* HfZr2TiO8 [I-4], In substituting for Ti, 1 in 4: r²SCAN net μ_spin per cell 0.995 μ_B, largest on-site spin moment 0.067 μ_B
* CrMo3FeCoB4 [Pm]: PBEsol (remark: doubtful: it includes the strain energy of another functional's geometry) alloy formation enthalpy from the P4/m parent compounds Mo4FeCoB4 and Cr4FeCoB4 16.45 meV atom⁻¹
* HfTiTe2Se2, sheet: r²SCAN calculated VBM–CBM gap 0.00 eV
* tetragonal YSc2N3 [P4/mmm, No. 123], neutral Y-site vacancy, 48-atom supercell: r2SCAN+rVV10 (remark: doubtful: the moment doesn't fit the electron count, so bands are partly filled on this k-mesh) net μ_spin per cell 2.325 μ_B, largest on-site spin moment 0.291 μ_B
* Fe4Se3S, sheet: SevenNet-0 (machine-learned potential) (remark: doubtful: the cell and its end members may not have kept one structure) mixing energy relative to isostructural FeS and FeSe sheets -13.08 meV atom⁻¹
* monoclinic WMoSi4 [C2/m, No. 12], neutral Si-on-W antisite, 36-atom supercell: PBEsol mean outward relaxation of the nearest neighbours around the defect 0.028 Å, maximum change in position of a host atom 0.046 Å
* bcc Fe(001) surface, 18.5 Å slab: PBE net magnetic moment μ 2.38 μ_B/atom
* tetragonal GaSnTe2 [P4/mmm, No. 123]: rev-vdW-DF2 N(E) within ~0.2 eV of EF 0.547 states/eV per atom, Fermi velocity averaged over the Fermi surface 5.990 10⁵ m/s
* rhombohedral MnBi2Te4 [R-3m, No. 166], sheet, 2L: LDA electron affinity (EA) 4.25 eV
* NiPt [R-3m]: PBEsol N(E) within ~0.2 eV of EF 1.467 states/eV per atom, Fermi velocity averaged over the Fermi surface 3.348 10⁵ m/s, electron spin polarization in an energy window around EF -63.89 %, largest on-site spin moment 0.766 μ_B; vs lab value: Ni0.5Pt0.5 (alloy, Fm-3m): ordered moment 0.28 μB (for Ni, magnetic diffuse neutron scattering)
* CoFe, (110) film, about 10 Å thick, with Hf for the outermost Fe: r²SCAN E_vac − EF 3.82 eV
* trigonal InGaP2 [P3m1, No. 156]: PBE0 calculated largest energy gap near the Fermi level 2.107 eV, calculated occupied-unoccupied gap 2.107 eV; vs lab value: Ga0.5In0.5P (alloy, F-43m): band gap 1.9 eV (298 K, direct, random alloy (disordered Ga/In))
* diamond cubic Si [Fd-3m, No. 227]: r²SCAN cell volume per atom 20.1 Å³/atom; vs lab value: volume 20.02 Å³/atom (diffraction)
* ZnO [P42/mnm], (100) surface, 5.5 Å film: r²SCAN electron affinity (EA) 3.61 eV; vs lab value: ZnO (hexagonal, P63mc): electron affinity 4.57 eV
* orthorhombic ZrTiSi2(100) surface [Pmn21, No. 31], 5.6 Å slab: PBEsol E_vac − EF 3.93 eV
* 1T-TiSe2 [P-3m1, No. 164]: LDA N(E) within ~0.4 eV of EF 0.370 states/eV per atom
* WMoO4, Ru substituting for Mo in a sheet, 1 in 6: HSE06@PBE electron affinity (EA) 5.55 eV
* orthorhombic CsRbSiBrI5(010) surface [Imm2, No. 44], 7.9 Å slab: HSE06@PBE electron affinity (EA) 4.74 eV
* trigonal AlB3N4(11-20) surface [P3m1, No. 156], 4.1 Å slab: revPBE+D3(BJ) electron affinity (EA) 3.38 eV
* tetragonal Li3PS4(100) surface [I-42m, No. 121], 5.5 Å slab: PBEsol0 electron affinity (EA) 2.34 eV
* BP, Ge substituting for B in a sheet, 1 in 16: PBE calculated occupied-unoccupied gap 0.049 eV
* monoclinic Y2ScAlN4 [P2/m, No. 10], neutral Al-on-Y antisite (site 2 of 2), 32-atom simulation cell, with respect to the elemental phases: TPSS (remark: doubtful: it includes the strain energy of another functional's geometry) ΔEf 1.32 eV
* HfNiSi [F-43m], (110) surface, 10.1 Å film: PW91 (remark: doubtful: it includes the strain energy of another functional's geometry) γ_surf 2.45 J m-2
* trigonal LaYO3 [P3m1, No. 156]: PBEsol unit-cell parameter a 3.782 Å, length of lattice vector c 5.917 Å
* orthorhombic Ta3NbS8 [Pmm2, No. 25], Se replacing S (site 1 of 4), 1/16 substitution: PBE+D3(BJ) (remark: doubtful) N(E) within ~0.4 eV of EF 0.621 states/eV per atom
* α-GeTe(11-20) surface [R3m, No. 160], 4.2 Å slab: RPBE electron affinity (EA) 3.91 eV; vs lab value: GeTe (R3m): electron affinity 4.2 eV (2e+20 carriers per cm³, from Al-Al2O3-GeTe junction, tunnelling)
* orthorhombic Cs4SnTe2S2 [Cmm2, No. 35]: PBEsol ΔHf -0.89 eV/atom
* monoclinic InSe [C2/m], sheet, 1 layer: PET-OMAD-S+D3(BJ) (machine-learned potential) energy of cleavage 0.74 J m-2
* trigonal YScAlN3(11-20) surface [P3m1, No. 156], 8.0 Å slab: PET-OMAD-S (machine-learned potential) γ_surf 2.23 J m-2
* rhombohedral La2ScAlO6(11-20) surface [R-3, No. 148], 8.4 Å slab: PBE ionization potential 5.82 eV
* triclinic GeSiSO3 [P1, No. 1]: HSE06@PBE calculated VBM–CBM gap 5.04 eV
* orthorhombic CrOBr [Pmmn, No. 59]: rev-vdW-DF2 cell volume per atom 17.4 Å³/atom; vs lab value: volume 17.40 Å³/atom (diffraction)